First-principles data

rev-vdW-DF2 predicts that orthorhombic indium oxide iodide [Pmmn] has a density of 5.81 g/cm³ and an energy above competing phases of 32 meV/atom.
HSE06 hybrid DFT gives YbHfO3 [Pnma] a volume of 12.9 Å³/atom.
HSE06 hybrid DFT predicts that hexagonal Ba1 Cl6 Sn1 [P6_3/m] has a calculated band gap of 4.00 eV.
r2SCAN meta-GGA gives MoP2O7 [C2] a volume of 12.0 Å³/atom. In experiments on MoP2O7 (Pa-3), the volume is 12.53 Å³/atom (diffraction).